{"compound": "Sr₂Ti₂Sb₂OF₂", "space_group": "I4/mmm", "method": "optB88-vdW", "density of states within about 0.2 eV of the Fermi energy [states/eV per atom]": 0.430}
{"compound": "MoW₂Se₃Te₃", "space_group": "P3m1", "system": "at a pressure of 4 GPa", "method": "rev-vdW-DF2", "volume per atom [Å^3/atom]": 21.4}
{"compound": "HgWO₄", "space_group": "I4₁/a", "method": "r2SCAN", "volume per atom [Å^3/atom]": 13.2, "experimental value": "HgWO4 (C2/c): volume 13.47 Å³/atom (295 K, diffraction)"}
{"compound": "1T-PdSe2", "space_group": "P-3m1", "method": "HSE12s", "density of states within about 0.2 eV of the Fermi energy [states/eV per atom]": 0.296, "average Fermi velocity [10⁵ m/s]": 4.960}
{"compound": "LaAg2O4", "space_group": "I41/a", "system": "+0.75% biaxial strain in the (001) plane", "method": "SG4", "volume per atom [Å^3/atom]": 13.6}
{"compound": "IrGe₄", "space_group": "P3₁21", "system": "uniaxial ε_[112̄0] = +2%, ε⊥ = 0", "method": "HSE06", "density of states within about 0.4 eV of the Fermi energy [states/eV per atom]": 0.155, "ΔE vs. the undeformed cell [meV per atom]": 4.359, "σ_uniaxial (tensile > 0) [GPa]": 3.981}
{"compound": "La6Pt2Au", "space_group": "P-31m", "method": "r2SCAN", "volume per atom [Å^3/atom]": 35.2}
{"compound": "Be₄FeGe", "space_group": "F4̄3m", "method": "RPA@r2SCAN", "enthalpy of formation [eV/atom]": -0.06}
{"compound": "Sc₅Ge₃", "space_group": "P6₃/mcm", "method": "PBEsol", "volume per atom [Å^3/atom]": 19.6}
{"compound": "FeBiO₄", "space_group": "I4₁/a", "method": "MACE-MPA-0 (machine-learned potential)", "remark": "doubtful: this method may have relaxed the cell to another structure than the given one", "lowest Γ-point phonon frequency excluding acoustic modes (imaginary reported as negative) [cm⁻¹]": 44.46}
{"compound": "BaLuMn₂O₆", "space_group": "P4/mmm", "method": "r2SCAN", "density of states within about 0.2 eV of the Fermi energy [states/eV per atom]": 0.105, "spin polarization around the Fermi energy [%]": 100, "largest on-site spin moment [Bohr magnetons]": 3.296}
{"compound": "MgLa2ZrO6", "space_group": "R-3", "method": "GAM", "lowest Γ-point phonon frequency excluding acoustic modes (imaginary reported as negative) [cm⁻¹]": -37.53}
{"compound": "Na4AgI5", "space_group": "R-3m", "method": "PBEsol", "electron effective mass [m0]": 0.26}
{"compound": "Sn₂GePb", "space_group": "I4̄2d", "system": "uniaxial ε_[001] = +1.5%, ε⊥ = 0", "method": "TM", "density of states within about 0.2 eV of the Fermi energy [states/eV per atom]": 0.109}
{"compound": "TaNb₂MoC₄", "space_group": "P1", "system": "P1-type ordering", "method": "HSE06", "remark": "doubtful: the cells may differ in a second way, such as a distortion that only some of them made, so their differences needn't come from the stated change", "density of states within about 0.4 eV of the Fermi energy [states/eV per atom]": 0.222}
{"compound": "Sr₆FeCoC₈", "space_group": "P1̄", "method": "PET-OMat-S (machine-learned potential)", "remark": "without LO-TO splitting", "highest optical phonon frequency at Γ [cm⁻¹]": 1612}
{"compound": "Nb₂CrMn₃Ni₆", "space_group": "C2/m", "method": "PBEsol", "remark": "doubtful", "crystallographic density Dx [g/cc]": 8.870, "average nearest-neighbor distance [Å]": 2.481, "a [Å]": 8.967, "lattice parameter b [Å]": 5.045, "c [Å]": 6.251, "β (conventional cell) [deg]": 92.18}
{"compound": "TiAs₂O₆F₂", "space_group": "P3̄m1", "system": "fixed TiP₂O₆F₂ cell", "method": "r2SCAN+D3(BJ)", "remark": "doubtful", "harmonic mean of the directional hole effective masses [m0]": 1.752}
{"compound": "LiY2RuO6", "space_group": "C2/m", "method": "r2SCAN", "harmonic mean of the directional hole effective masses [m0]": 1.836, "largest on-site spin moment [Bohr magnetons]": 2.058}
{"compound": "FeCo₂Ni₅", "space_group": "Cmmm", "method": "HSE06", "density of states within about 0.2 eV of the Fermi energy [states/eV per atom]": 0.225, "spin polarization around the Fermi energy [%]": -6.19, "largest on-site spin moment [Bohr magnetons]": 3.268}
{"compound": "MnFe₄Al₃", "space_group": "P4/mmm", "system": "-2% uniaxial strain parallel to [001]", "method": "HISS", "remark": "doubtful: it relaxed to a cell whose proportions differ from the given one's by over 8%", "density of states within about 0.2 eV of the Fermi energy [states/eV per atom]": 0.205, "spin polarization around the Fermi energy [%]": -4.71, "largest on-site spin moment [Bohr magnetons]": 4.185, "ΔE vs. the undeformed cell [meV per atom]": 5.099, "σ_uniaxial (tensile > 0) [GPa]": 4.202}
{"compound": "SnPb₃SSe₃", "space_group": "I4mm", "method": "r2SCAN", "E_onset (α = 10 μm⁻¹) [eV]": 1.393, "589 nm reflectivity [%]": 47.90, "real refractive index (589 nm)": 5.006, "optical constant k at λ = 589 nm": 1.536, "real refractive index (193 nm)": 0.923, "optical constant k at λ = 193 nm": 1.523}
{"compound": "CdCrF₆", "space_group": "R3̄", "method": "PBEsol", "largest on-site spin moment [Bohr magnetons]": 1.696}
{"compound": "ScCr₂Ge₂", "space_group": "I4/mmm", "method": "r2SCAN", "net spin moment [μB per atom]": 0.00}